DFT results

r2SCAN gives orthorhombic Mg2SbN [Cmcm, no. 63] a volume of 17.8 A^3/atom.
r2SCAN+rVV10 gives orthorhombic CsDySb2Se5 [Pnma, no. 62] a volume of 30.4 A^3/atom.
r2SCAN predicts that AlV4Se8 [F-43m] has a volume of 21.2 A^3/atom.
r2SCAN predicts that cubic Cs2CaCdF6 [Fm-3m, no. 225] has a volume of 18.2 A^3/atom.
HSE06 gives orthorhombic LiGaO2 [Pmc21, no. 26] a volume of 10.7 A^3/atom. Experimentally, LiGaO2 (Pna21) has a volume of 10.75 Å³/atom (diffraction).
r2SCAN+rVV10 gives Ni2Ir2Cu [C2/m] a volume of 12.2 A^3/atom.
HSE06 gives tetragonal MgZn2N2 [I-4m2, no. 119] a volume of 15.6 A^3/atom.
HSE06+D3 predicts that orthorhombic AgMg2AlS4 [Pmn21, no. 31] has a volume of 21.3 A^3/atom.
r2SCAN predicts that orthorhombic La3Bi2Te [Immm, no. 71] has a volume of 36.0 A^3/atom.
r2SCAN gives orthorhombic Zn15In2P12 [F222, no. 22] a volume of 19.4 A^3/atom.
rev-vdW-DF2 predicts that trigonal In2Ta4MoSe10 [P-3m1, no. 164] has a volume of 22.0 A^3/atom.
r2SCAN gives cubic In2AlS4 [Fd-3m, no. 227] a volume of 21.8 A^3/atom.
r2SCAN predicts that monoclinic CaAgI3 [C2/m, no. 12] has a volume of 39.1 A^3/atom.
r2SCAN predicts that orthorhombic CdZnSbAs [P212121, no. 19] has a volume of 24.2 A^3/atom.
r2SCAN gives cubic ordered CdSe0.75S0.25 [P-43m, no. 215] a volume of 27.9 A^3/atom.
r2SCAN predicts that cubic CaPb3S4 [Pm-3m, no. 221] has a volume of 25.9 A^3/atom.